At the HSE06@PBE level, HfZr2O6 (Immm) shows a calculated energy gap of 5.52 eV.

At the WC level, Rb3BrI2 (P-3m1, No. 164) shows a formation energy per atom of -1.87 eV atom⁻¹.

At the LAK level, CsCl-type ZrRu shows an atomic volume of 18.2 Å^3/atom. When ZrRu (Pm-3m) is measured, the volume is 17.21 Å³/atom (diffraction).

At the LDA level, InGa2AlO6 (Cm, No. 8) (-1% uniaxial strain parallel to [001]) shows a calculated direct band gap of 1.918 eV.

According to SevenNet-0 (machine-learned potential), Li2PtC2 (P-3m1, No. 164) (+0.5% uniaxial strain parallel to [11-20]) has an E_strained − E_unstrained of 0.023 meV per atom and a stress along the uniaxial loading direction (positive for tension) of 0.098 GPa.

According to r2SCAN, Ba3Nb2SnO9 (P4/mmm) (at 4 GPa) has an atomic volume of 13.6 Å^3/atom.

According to PBEsol, Li2FeTe2 (P-4m2, No. 115) (-0.5% biaxial strain parallel to (001)) (remark: not the ground state) has a DOS within ~0.2 eV of E_F of 0.895 states/eV per atom, an electron spin polarization in an energy window around E_F of -83.27 %, a maximum spin magnetic moment on a single atom of 3.210 μB, an E_strained − E_unstrained of 0.189 meV per atom and an average in-plane stress (tensile positive) of -0.204 GPa.

At the HSEsol level, Li2BiSbO4 (Pmma, No. 51) shows a calculated energy gap of 1.05 eV.